Calculated properties

When RbBrF6 (space group R-3, no. 148) is calculated with PBE0@PBE, the theoretical band gap is 6.05 eV.

We ran HSE06@PBE on α-quartz SiO2 (space group P3_221, no. 154) and found that its theoretical band gap is 7.67 eV. Experiment gives it a band gap of 9.0 eV (quartz, approximate).

When SrFI (space group P63/mmc) is calculated with revPBE, the theoretical band gap is 3.93 eV.

When FeGe2 (space group Fmmm, no. 69) (+1% biaxial strain in the (110) plane) is calculated with RPBE, the theoretical band gap is 0.00 eV. In experiments on unstrained FeGe2 (I4/mcm), the band gap is 0 eV (metallic, no gap).

When GeSi2O6 (space group C222) is calculated with HSE06@PBE, the theoretical band gap is 6.72 eV.

When MoTiN2 (space group R3m, no. 160) is calculated with WC, the theoretical band gap is 0.00 eV.

We ran RPBE on a sheet of Ga2SeS and found that its theoretical band gap is 1.94 eV.

We ran PBE+D3(BJ) on Zr2Se3S (space group Cm, no. 8) and found that its theoretical band gap is 0.18 eV.

When TiIrPd2Si4 (space group Pm, no. 6) is calculated with r2SCAN, the theoretical band gap is 0.00 eV.

When HgZnS2 (space group Cm) (+1.6% biaxial strain in the (001) plane) is calculated with HSE06@PBE, the theoretical band gap is 1.45 eV.

We ran HSE06@PBE on In2Al3NP4 (space group Cm, no. 8) (+2% biaxial strain in the (010) plane) and found that its theoretical band gap is 1.03 eV.

When SrLaGaO4 (space group I4mm, no. 107) (+0.75% biaxial strain in the (110) plane) is calculated with WC, the theoretical band gap is 3.26 eV.

We ran vdW-DF-cx on Sc5InN6 (space group P4/mmm, no. 123) (remark: doubtful: the gap is so narrow that the bands may be crossed or inverted) and found that its theoretical band gap is 0.10 eV.

We ran HSE03 on HfSi3C4 (space group P3m1, no. 156) and found that its theoretical band gap is 1.67 eV.

We ran GW (G0W0 from PBE) on InGaP2 (space group P-4m2, no. 115) and found that its theoretical band gap is 1.38 eV. Measurements on Ga0.5In0.5P (alloy, F-43m) find a band gap of 1.98 eV.

We ran PBE on GeSSe (space group Cc, no. 9) and found that its theoretical band gap is 1.99 eV.

We ran PBE0@PBE on cubic double perovskite Sr2CdWO6 and found that its theoretical band gap is 5.45 eV.

We ran GW (G0W0 from PBE) on Al2S3 (space group Cc, no. 9) and found that its theoretical band gap is 4.37 eV. When Al2S3 (P61) is measured, the band gap is 4.1 eV.

When hexagonal Ge2Sb2Te5 (+1% uniaxial strain along [1-100], other dimensions held) is calculated with LDA, the theoretical band gap is 0.20 eV. As measured, unstrained Ge2Sb2Te5 (hexagonal, P-3m1) has an optical gap of 0.5 eV.

When hexagonal La2O3 (space group P-3m1, no. 164) (-2% uniaxial strain along [0001]) is calculated with HSE06@PBE, the theoretical band gap is 5.68 eV. Experiment gives unstrained La2O3 (P-3m1) a band gap of 5.4 eV.

When CoBi2O6 (space group P4_2/mnm, no. 136) (on the lattice of CoSb2O6) is calculated with PBEsol, the theoretical band gap is 0.00 eV.

We ran AM05 on moncheite (PtTe2) (-1.5% biaxial strain in the (10-10) plane) and found that its theoretical band gap is 0.00 eV. In the lab, PtTe2 (layered 1T, P-3m1) shows a band gap of 0.5 eV (monolayer, scanning tunneling spectroscopy).

When InGaPAs (space group P3m1, no. 156) (+2.4% biaxial strain in the (0001) plane, other dimensions held) is calculated with HSE06, the theoretical band gap is 0.47 eV.

When Pb3Sn2S5 (space group C2/m, no. 12) (+2.25% shear strain between [100] and [010]) is calculated with HSE06, the theoretical band gap is 0.37 eV.